Computed values

r2SCAN+D3(BJ) run on 2H-niobium(IV) selenide (P6₃/mmc), +3% axial strain in the [11̄00] direction finished: lattice constant a = 3.530 Å, lattice constant c = 12.84 Å, density = 6.136 g/cm³, mean distance to the nearest neighbour = 2.599 Å, shortest distance from Se to its first shell of neighbours = 2.599 Å, longest distance from Se to its first shell of neighbours = 2.622 Å [lab value: unstrained NbSe2 (P63/mmc): a = 3.442, c = 12.54 Å (diffraction); unstrained NbSe2 (hexagonal, P63/mmc): density = 6.3 g/cm³ (298 K)]
r²SCAN run on tin germanide SnGe₁₁ (C222), under biaxial strain of -1% in the (010) plane finished: lattice constant a = 5.696 Å, lattice constant b = 17.37 Å, lattice constant c = 5.695 Å, density = 5.410 g/cm³, mean distance to the nearest neighbour = 2.466 Å, shortest distance from Ge to its first shell of neighbours = 2.451 Å